* intermetallic RhCuAl4 (space group P4/mmm, tetragonal): PET-OMat-S (machine-learned potential) (remark: without LO-TO splitting) highest phonon wavenumber at q = 0 (without LO–TO splitting) 378 cm^-1
* copper indium oxide CuInO2 (space group P3m1, trigonal): GGA-PBEsol E_form -0.90 eV atom⁻¹
* GaAl3N4 (space group P3m1): GW (G0W0@PBE) theoretical lowest direct bandgap 4.844 eV; vs observed: Al0.75Ga0.25N (alloy, wurtzite, P63mc): band gap = 5.25 eV (film, 300 K, deep-UV photoluminescence)
* Hf2Si3C5 (space group P3m1, trigonal), biaxial ε_∥ = +1%, (11-20) plane: WC theoretical lowest direct bandgap 1.243 eV
* Rb2PtS2 (space group Immm), -1.2% uniaxial strain along [100]: GGA-PBE (remark: without LO-TO splitting) highest phonon wavenumber at q = 0 (without LO–TO splitting) 334 cm^-1
* ordered HgS0.5Te0.5 (space group P3m1, trigonal): GGA-PBE c44 9.79 GPa, ν_VRH 0.367, isotropic aggregate V_P 2.732 km/s, polycrystalline transverse sound velocity 1.252 km/s, Debye temperature from elastic constants 132.0 K
* copper cobalt tin sulfide Cu2CoSnS4 (space group Fmm2, orthorhombic): r²SCAN max. atomic spin moment m_s 2.311 μB
* alpha-SnO (space group P4/nmm): DFT-LDA lowest optical phonon frequency at Γ (imaginary shown as negative) 115.9 cm^-1
* titanium tantalum oxide TiTaO4 (space group I-4m2, tetragonal), P = 12 GPa: GGA-PBEsol lattice constant a 3.904 angstrom, unit cell dimension c 8.582 angstrom, D_calc 7.433 g cm⁻³, mean nearest-neighbour distance 1.956 angstrom
* Ge2Bi2O5 (space group P-3m1): PW91 N(E) within ~0.2 eV of E_F 0.084 states/eV per atom
* Cd2SSe (space group P3m1), +1.5% biaxial strain in the (0001) plane: PBE+D4 (remark: without LO-TO splitting) highest phonon wavenumber at q = 0 (without LO–TO splitting) 256 cm^-1
* ordered Sc0.5In0.5N (space group P4/mmm, tetragonal), +1.12% shear, axes [100] and [001]: MACE-MPA-0 (machine-learned potential) lowest optical phonon frequency at Γ (imaginary shown as negative) 145.5 cm^-1
* ruthenium palladium germanide RuPdGe2 (space group P21, monoclinic), biaxial ε_∥ = +1.2%, (001) plane: GGA-PBE cell volume per atom 15.2 Å³ per atom
* indium antimonide InSb, uniaxially strained by +2.4% along [111], zero transverse strain: PET-MAD-S 1.6 (machine-learned potential) energy relative to the unstrained structure 5.193 meV/atom, tension-positive uniaxial stress 1.914 GPa
* palladium cobalt silicide PdCoSi2 (space group P21/m, monoclinic), under uniaxial strain of +2.25% in the [100] direction: GGA-PBE lattice constant a 5.533 angstrom, length of lattice vector b 3.225 angstrom, unit cell dimension c 6.011 angstrom, D_calc 6.859 g cm⁻³, mean nearest-neighbour distance 2.332 angstrom, smallest first-neighbour distance of silicon 2.277 angstrom
* ordered TiNiGe0.25Si0.75 (space group Pm, monoclinic): GGA-PBEsol lattice constant a 6.119 angstrom, length of lattice vector b 3.645 angstrom, unit cell dimension c 6.986 angstrom, D_calc 6.214 g cm⁻³, mean nearest-neighbour distance 2.386 angstrom, conventional-cell β 90.27 degrees